{"compound": "Nb₂Ga", "space_group": "P6̄2m", "method": "r2SCAN+SOC", "density of states within about 0.2 eV of the Fermi energy [states/eV per atom]": 0.590}
{"compound": "Sr₂Mn₃As₂O₂", "space_group": "I4̄m2", "system": "lattice fixed to that of Ba₂Mn₃As₂O₂", "method": "r²SCAN", "density of states within about 0.2 eV of the Fermi energy [states/eV per atom]": 0.213, "spin polarization P close to the Fermi level [%]": -18.06, "max. atomic spin moment ms [μ_B]": 4.167, "lab value": "unstrained Sr2Mn3As2O2 (I4/mmm): ordered moment 3.5 μB (for Mn, 4 K, neutron powder diffraction)"}
{"compound": "NiTeSe", "space_group": "P3m1", "method": "HSE", "density of states within about 0.2 eV of the Fermi energy [states/eV per atom]": 0.311, "mean Fermi speed [10⁵ m/s]": 6.054}
{"compound": "TiMo3", "space_group": "P4/mmm", "method": "OFR2", "density of states within about 0.2 eV of the Fermi energy [states/eV per atom]": 0.789, "mean Fermi speed [10⁵ m/s]": 5.505, "energy difference ΔE with respect to the Immm phase [meV atom⁻¹]": 38.44}
{"compound": "In2Se", "space_group": "C2/m", "method": "GGA-PBEsol", "density of states within about 0.2 eV of the Fermi energy [states/eV per atom]": 0.227}
{"compound": "Pd₃AgCu₂", "space_group": "P3̄m1", "system": "strained +2.4% in shear between [112̄0] and [0001]", "method": "r²SCAN", "density of states within about 0.2 eV of the Fermi energy [states/eV per atom]": 0.446, "energy difference ΔE with respect to the unstrained lattice [meV atom⁻¹]": 1.113, "shear stress component [GPa]": 1.083}
{"compound": "Hf3C2N", "space_group": "P-3m1", "method": "GGA-PBEsol", "density of states within about 0.2 eV of the Fermi energy [states/eV per atom]": 0.160, "Hill shear modulus [GPa]": 200.8, "Hill-averaged Young's modulus [GPa]": 478.6, "C11 [GPa]": 524.3, "C12 [GPa]": 123.6, "C13 [GPa]": 131.8}
{"compound": "TaW₅Nb₂", "space_group": "I4/mmm", "method": "GGA-PBEsol", "density of states within about 0.2 eV of the Fermi energy [states/eV per atom]": 0.448, "Hill shear modulus [GPa]": 112.2, "Hill-averaged Young's modulus [GPa]": 295.8, "C11 [GPa]": 449.5, "C12 [GPa]": 182.9, "C13 [GPa]": 183.2}
{"compound": "CrB-type ScSi", "space_group": "Cmcm", "system": "-3% uniaxial strain along [010], other dimensions held", "method": "HISS", "density of states within about 0.2 eV of the Fermi energy [states/eV per atom]": 0.382, "mean Fermi speed [10⁵ m/s]": 5.936, "energy difference ΔE with respect to the unstrained lattice [meV atom⁻¹]": 14.61, "σ_uniaxial (tensile > 0) [GPa]": -9.106}
{"compound": "CoAl4", "space_group": "I4/mmm", "system": "+3.38% shear strain between [110] and [001]", "method": "GGA-PBEsol", "density of states within about 0.2 eV of the Fermi energy [states/eV per atom]": 0.433, "directionally averaged bare plasma frequency [eV]": 6.553, "mean ρ0 × λ over crystal directions [10⁻¹⁶ Ω m²]": 9.322, "energy difference ΔE with respect to the unstrained lattice [meV atom⁻¹]": 2.686, "shear stress component [GPa]": 1.756}
{"compound": "V3Al", "space_group": "Pm-3n", "system": "+1.5% uniaxial strain along [110]", "method": "GGA-PBEsol", "density of states within about 0.2 eV of the Fermi energy [states/eV per atom]": 1.585, "max. atomic spin moment ms [μ_B]": 0.000, "energy difference ΔE with respect to the unstrained lattice [meV atom⁻¹]": -4.479, "σ_uniaxial (tensile > 0) [GPa]": 0.412}
{"compound": "HfCu₂", "space_group": "P6/mmm", "system": "under biaxial strain of +0.75% in the (0001) plane", "method": "HSEsol", "density of states within about 0.2 eV of the Fermi energy [states/eV per atom]": 0.371, "mean Fermi speed [10⁵ m/s]": 5.605, "mean biaxial stress (tension positive) [GPa]": 2.325}